Computed values

Within GGA-PBE, silicon carbide (SiC) in P-6m2 is found to have an electronic density of states near the Fermi level (within about 0.2 eV) of 0.285 states/eV per atom, an average Fermi velocity of 10.77 10⁵ m/s and an energy difference ΔE with respect to the R3m phase of 1302 meV/atom.

Within GGA-PBEsol, rhenium trioxide (ReO₃) in P6₃22 ((0001) plane strained biaxially by +3%) is found to have an electronic density of states near the Fermi level (within about 0.2 eV) of 0.216 states/eV per atom and a ⟨σ∥⟩ (tension positive) of 8.941 GPa.

V3S4Se2 in P-3m1 (+1% uniaxial strain along [11-20]) was studied in DFT-LDA, where its calculated band gap equals 0.00 eV.

A nanosheet of TiSn₂S₃Se₃ (uniaxially strained by -0.5% along a shortest lattice vector) was studied in HSE06 hybrid DFT, where its calculated minimum vertical band gap equals 1.321 eV.

Experiment gives unstrained AlN (P63mc) a band gap of 6.0 eV (direct). Within GW (G0W0@PBE), wurtzite aluminum nitride ((10-10) plane strained biaxially by +1.6%) is found to have a calculated band gap of 5.49 eV.

Within r2SCAN meta-GGA, ordered Mg₀.₅Zn₀.₅Te in R-3m (remark: doubtful) is found to have a c of 20.34 Å.

tantalum pentoxide (Ta₂O₅) in Pmm2 ((001) plane strained biaxially by +1%) was studied in PET-OMat-S (machine-learned potential), where its E(ε) − E(0) equals 2.831 meV/atom and its ⟨σ∥⟩ (tension positive) equals 3.768 GPa.

Zn5STe4 in R3m was studied in MACE-MPA-0 (machine-learned potential), where its E_f equals -0.52 eV per atom.

Within GGA-PBEsol, alpha-quartz germanium dioxide ((0001) plane strained biaxially by +1%) is found to have an E(ε) − E(0) of 0.276 meV/atom and a ⟨σ∥⟩ (tension positive) of 0.652 GPa.

Ba2HfO4 in I4/mmm (at 4 GPa) was studied in MACE-MPA-0 (machine-learned potential) (remark: without LO-TO splitting), where its highest Γ-point phonon frequency equals 537 cm^-1.

ordered In₀.₁₂₅Al₀.₈₇₅N in Cm (+1.6% uniaxial deformation along [100]) was studied in GGA-PBEsol, where its cell volume per atom equals 11.1 Å³/atom.

W2MoO9 in P-3m1 (+3% uniaxial strain along [0001], other dimensions held) was studied in r2SCAN meta-GGA, where its calculated band gap equals 0.57 eV.

Mg₂GeTiO₆ in Cc was studied in GGA-PBE, where its conduction-band effective mass equals 0.52 m0.

shandite (Ni₃Pb₂S₂) was studied in vdW-DF2, where its calculated band gap equals 0.00 eV.

Within PET-MAD-S 1.6 (machine-learned potential), Li₄CuInSn₂ in R-3m is found to have a lowest zone-center optical phonon frequency (negative if imaginary) of 28.14 cm^-1.

As measured, unstrained Fe (γ (fcc), Fm-3m) has an ordered moment of 0.7 μB (for Fe, approximate, metastable γ-Fe at low temperature). Within GGA-PBEsol, iron (Fe) in I4/mmm ((110) plane strained biaxially by -3.6%) is found to have an electronic density of states near the Fermi level (within about 0.4 eV) of 1.401 states/eV per atom, a highest spin magnetic moment among all atomic sites of 0.985 μB, an E(ε) − E(0) of 31.59 meV/atom and a ⟨σ∥⟩ (tension positive) of -14.21 GPa.

Within MS2, ZrGeSi₂O₈ in C2/m (at a pressure of 4 GPa) is found to have a conduction-band effective mass of 0.96 m0.

Within GGA-PBE, Sn2ZrHfO6 in P4/mmm (remark: without LO-TO splitting) is found to have a highest Γ-point phonon frequency of 738 cm^-1.

orthorhombic perovskite potassium niobate was studied in revPBE, where its calculated minimum vertical band gap equals 2.835 eV.

ordered Hf₀.₅Zr₀.₅Se₂ in I-4m2 (under biaxial strain of +2.25% in the (001) plane, other dimensions fixed) was studied in GGA-PBEsol, where its E(ε) − E(0) equals 15.87 meV/atom and its ⟨σ∥⟩ (tension positive) equals 4.242 GPa.

Within GW (G0W0@PBE), NaBiHf₂O₆ in P4/mmm is found to have a calculated band gap of 2.90 eV.

Mo2SSe3 in P3m1 was studied in r²SCAN+D3(BJ), where its conduction-band effective mass equals 0.70 m0.

RbKAl₂H₈ in Cmmm was studied in GGA-PBEsol, where its calculated density equals 2.180 g/cm³, its mean nearest-neighbour (NN) spacing equals 1.899 Å, its lattice parameter a equals 7.104 Å, its unit-cell edge length b equals 7.135 Å, its c equals 5.607 Å and its average first-shell bond length around the H site equals 1.761 Å.

Experiment gives AgBr (Fm-3m) a highest zone-centre phonon of 79 cm⁻¹ (290 K, far-infrared reflection). rock salt silver bromide was studied in GFN1-xTB (tight binding) (remark: without LO-TO splitting), where its highest Γ-point phonon frequency equals 65 cm^-1.